DFT results

According to HSE06+D3(BJ), ordered Zr$_{0.75}$Ti$_{0.25}$Se$_{0.5}$Te$_{1.5}$ (No. 10) (-1% equibiaxial strain in (001)) has a calculated band gap of 0.00 eV. According to GLLB-SC, In$_2$AlN$_3$ (No. 156) (ε = -1.5% along [0001], all other strain components zero) has a calculated band gap of 1.25 eV. At the DFT (LDA) level, CdZn$_3$Hg$_2$S$_5$Se (No. 8) (+2.4% equibiaxial strain in (001)) shows a calculated band gap of 0.24 eV. At the DFT-HSE06 level, Nb$_2$V$_3$Al (No. 166) shows a calculated band gap of 0.00 eV. At the DFT (LDA) level, molybdenum (No. 72) shows a calculated band gap of 0.00 eV. Experimentally, Mo (Im-3m) has a band gap of 0 eV (a metal, no gap). According to DFT-HSE06, Ti$_3$W$_2$Si$_2$C$_7$ (No. 160) has a calculated band gap of 0.00 eV. At the HSE12s level, NaCl-type strontium oxide (+1.2% equibiaxial strain in (110)) shows a calculated band gap of 4.97 eV. Experiment gives unstrained SrO (Fm-3m) a band gap of 5.8 eV. At the DFT-r2SCAN level, Mg$_3$Cd$_4$S$_5$Se$_2$ (No. 160) (in the Mg$_3$Zn$_4$S$_5$Se$_2$ lattice) shows a calculated band gap of 2.36 eV. At the optB88-vdW level, HfZrTiTeSe$_5$ (No. 1) shows a calculated band gap of 0.00 eV. At the DFT-HSE06 level, Ir4Ni (R-3m) shows a calculated band gap of 0.00 eV. At the PBEsol+SOC level, Ba$_2$RuZnO$_6$ (No. 225) (remark: not the ground state) shows a calculated band gap of 0.00 eV. At the DFT-PBEsol level, famatinite Cu3SbS4 (I-42m) (+2% uniaxial strain along [100], other dimensions held) shows a calculated band gap of 0.00 eV. Experiment gives unstrained Cu3SbS4 (famatinite, I-42m) a band gap of 0.74 eV (298 K). According to DFT-HSE06, CsNbI$_6$ (No. 166) has a calculated band gap of 1.33 eV. At the PBE0-1/3 level, AcKSe$_2$ (No. 166) shows a calculated band gap of 4.57 eV. According to evGW0@r2SCAN, KCaAs (No. 129) has a calculated band gap of 2.57 eV. According to TM, Ni$_2$GaSb (No. 187) has a calculated band gap of 0.00 eV. At the DFT-HSE06 level, LiIr$_2$ (No. 227) shows a calculated band gap of 0.00 eV. At the DFT-HSE06 level, Ca$_3$Hf$_2$ZrN$_6$ (No. 12) shows a calculated band gap of 1.43 eV. According to PBEsol+D3, tilasite (CaMgAsO$_4$F) has a calculated band gap of 4.27 eV. According to HSE06+D3(BJ), ordered SbSeI$_{0.75}$Cl$_{0.25}$ (No. 8) has a calculated band gap of 0.90 eV. At the SCAN level, KNa$_2$Au$_3$P$_2$ (No. 166) shows a calculated band gap of 0.48 eV. At the QSGW level, ZrSiC$_2$ (No. 156) (-2.4% equibiaxial strain in (0001)) shows a calculated band gap of 0.75 eV. At the DFT-HSE06 level, Co$_2$HfSi$_2$ (No. 139) (+3% biaxial strain parallel to (100), zero out-of-plane strain) shows a calculated band gap of 0.00 eV. According to MS2, ordered Ga$_{0.5}$Al$_{0.5}$As$_{0.5}$Sb$_{0.5}$ (No. 26) has a calculated band gap of 0.53 eV. At the PBE0-1/3+SOC level, YBi$_2$O$_4$Br (No. 123) shows a calculated band gap of 3.28 eV. At the DFT-HSE06 level, MgMnC$_2$O$_6$ (No. 148) (-0.5% equibiaxial strain in (10-10)) shows a calculated band gap of 5.51 eV. At the HSE06+D3(BJ) level, InSbSSe$_2$ (No. 156) shows a calculated band gap of 0.70 eV. According to DD-RSH-CAM, K2ZnSe2 (Ibam) (on the lattice of K2ZnTe2) has a calculated band gap of 3.46 eV. According to BLYP, KMgBN$_2$ (No. 119) has a calculated band gap of 1.09 eV. At the DFT (LDA) level, MgO2 (Cmcm) shows a calculated band gap of 1.33 eV. Experiment gives MgO2 (Pa-3) an optical gap of 4.41 eV (nanostructure, UV-Vis absorption). According to DFT-HSE06, CsRb2At3 (P-3m1) (+1% biaxial strain in the (0001) plane, other dimensions held) has a calculated band gap of 3.89 eV. At the v2-sregTM level, Zn$_2$SO (No. 115) shows a calculated band gap of 0.69 eV. In experiments on ZnO0.5S0.5 (alloy), the band gap is 2.6 eV (films by pulsed laser deposition and ALD).